SrHfV₂O₈ (space group P3̄m1), Vac_O⁰ defect (1-fold site), 36 atoms per supercell / MS-B86bl / cell spin magnetic moment: 0.000 μ_B / maximum local spin moment: 0.000 μ_B
Ag2HfCl6, neutral Cl vacancy in a sheet, 36-atom cell / PBEsol / E_vac − E_CBM: 4.78 eV
SrPt₂Ge (space group P6₃/mmc) / v2-sregTM / theoretical bandgap energy: 0.00 eV
ZnV₂O₆ (zinc metavanadate) (space group Amm2), Heᵢ⁰ defect, 36 atoms per supercell / PBEsol / theoretical largest energy gap near the Fermi level: 1.512 eV / theoretical occupied-unoccupied gap: 1.512 eV [measured: undoped ZnV2O6 (C2/m): band gap 2.09 eV (powder, diffuse reflectance)]
Mn₆ZnGeN₂ (space group P4/mmm), Zn_Ge⁰ defect, 40-atom supercell, referenced to the pure elements / PBEsol / E_f: 0.40 eV
TaW₃S₂Se₆ (space group Pmm2) / rVV10 / DOS near EF (about ±0.4 eV): 0.350 states/eV per atom
Tl₂PdHgCl₆ (space group C2/m), (100) surface, 10.3-Å-thick slab / PBEsol / E_vac − E_CBM: 4.51 eV
Mg2Pb3S3Se2 (space group R-3m), (11-20) surface, 8.0 Å film / rSCAN (remark: doubtful: it includes the strain energy of another functional's geometry) / surface energy: 0.33 J/m2
Hf₃Zr₂SSe₉ (space group Cm) / optB88-vdW / reciprocal of the direction-averaged inverse hole effective mass: 0.268 m0
Ca2GaSi (space group Amm2), (010) surface, 6.6 Å film / PBEsol / DOS near EF (about ±0.2 eV): 0.658 states/eV per atom
Li₂TaO₃ (space group C2/m), (010) surface, 4.4-Å-thick slab / WC / theoretical bandgap energy: 1.89 eV
CrRh₃ (space group Pm3̄m), (311) surface, 6.8-Å-thick slab / LDA / work function Φ: 4.89 eV
BaSb₂P (space group C2/m), Sb_P⁰ defect, 32-atom supercell, referenced to the pure elements / r2SCAN+SOC (remark: doubtful: it includes the strain energy of another functional's geometry) / E_f: 0.13 eV
Sn₂PtSe₆ (space group C2/m), isolated sheet, 2L / r2SCAN / E_vac − E_CBM: 4.79 eV
La₃Au₈Al₃ (space group P1̄), Au_Al⁰ defect (8-fold site), 28-atom supercell, referenced to the pure elements / vdW-DF2 (remark: doubtful: it includes the strain energy of another functional's geometry) / E_f: 1.35 eV
ordered CdSe₀.₈Te₀.₂ (space group I4̄), (100) surface, 9.7-Å-thick slab / HSE03 / E_vac − E_CBM: 4.31 eV